formula	space group	lab value	functional	result
D022 TaGa3	-	-	PBE	formation enthalpy -0.16 eV atom⁻¹
LuMn2Ge2	No. 139	ordered moment = 2.32 μB (polycrystal, for Mn, 2 K, neutron powder diffraction)	r²SCAN	largest atomic magnetic moment 3.37 μ_B; magnetization 0.00 T; magnitude of the spin polarization at the Fermi level 0.0 %; lowest energy among non-FM spin configurations, referenced to FM -35 meV per magnetic atom